Simulation summary

When La4Ni2InB6 (space group R-3m) is calculated with r2SCAN, with independent particles, the optical constant k of the film at 248 nm is 2.25 and the n_film(248 nm) is 1.84.
We ran HSE06 on CuBe₂GaS₄ (space group I-42m, #121) and found that its calculated direct gap Eg^dir is 3.61 eV, its calculated band gap in the presence of spin-orbit coupling is 3.39 eV, its theoretical density is 3.52 g/cc and its formation energy with respect to competing phases is 32 meV/atom.
When Zr4RhGa (space group P4/mcc) is calculated with r2SCAN, the formation energy is -0.54 eV atom⁻¹.
We ran r2SCAN on Sr₃SnN₃ (space group R-3, #148) and found that its phonon thermal conductivity κph in the direction where it is highest, from the Boltzmann equation with r2SCAN at 300 K is 3.64 W/(m K).
We ran r2SCAN on a LaZn₅(0001) slab (space group P6/mmm, #191) and found that its surface energy σ is 1.21 J/m².
We ran r2SCAN on MgPd₅ (space group R32, #155) and found that its theoretical density is 10.19 g/cc, its formation energy with respect to competing phases is 23 meV/atom, its atomisation energy per atom is 4.01 eV atom⁻¹ and its N(EF) is 1.24 per eV per atom.
We ran r2SCAN+U on calcite-type MgCO₃ and found that its shear elastic modulus is 72 GPa and its E-modulus is 179 GPa. In the lab, it shows a shear modulus of 68 GPa (Voigt-Reuss-Hill average of ultrasonic constants) and a Young's modulus of 169.7 GPa (magnesite).
We ran r2SCAN, with HSE06's ε∞ on schafarzikite-type NiSb₂O₄ and found that its maximum zone-center phonon frequency with LO-TO splitting is 737 cm-1.